When wurtz-stannite AgCd$_{2}$GaS$_{4}$ is calculated with revPBE+D3, the mean atomic volume is 22.9 A^3/atom. Experiment gives AgCd2GaS4 (Pmn21) a volume of 23.30 Å³/atom (293 K, diffraction).

When Zn$_{2}$SiO$_{4}$ [R$\bar{3}$, #148] is calculated with HSEsol, the mean atomic volume is 12.2 A^3/atom. As measured, it has a volume of 12.42 Å³/atom (diffraction).

We ran r2SCAN+D3 on CaSiN$_{2}$ [Pbca, #61] and found that its mean atomic volume is 11.9 A^3/atom. Experimentally, it has a volume of 12.11 Å³/atom (150 K, diffraction).

When RbFeMo$_{2}$O$_{8}$ [P$\bar{3}$m1, #164] is calculated with BLYP, the mean atomic volume is 19.5 A^3/atom.

When 1T-SnS$_{2}$ is calculated with revPBE+D3, the mean atomic volume is 21.7 A^3/atom.

We ran r2SCAN meta-GGA on monoclinic NiP$_{2}$ [C2/c, #15] and found that its mean atomic volume is 14.7 A^3/atom. As measured, NiP2 (C2/c) has a volume of 14.59 Å³/atom (diffraction).

When CoBr2 [P-3m1] is calculated with rVV10, the mean atomic volume is 24.6 A^3/atom.

When hcp Cd is calculated with r2SCAN+D3, the mean atomic volume is 21.3 A^3/atom. In experiments on Cd (P63/mmc), the volume is 21.59 Å³/atom (diffraction).

We ran GGA-PBE on NbSe3 [P21/m] and found that its mean atomic volume is 23.7 A^3/atom. Experimentally, it has a volume of 21.24 Å³/atom (diffraction).

We ran GGA-PBEsol on Sr(OH)2 [Pnma] and found that its mean atomic volume is 11.3 A^3/atom.

We ran r2SCAN-L on D023 ZrAl$_{3}$ [I4/mmm, #139] and found that its mean atomic volume is 17.1 A^3/atom. When it is measured, the volume is 17.34 Å³/atom (diffraction).

We ran GGA-PBEsol on MnPSe3 [R-3] and found that its mean atomic volume is 22.8 A^3/atom.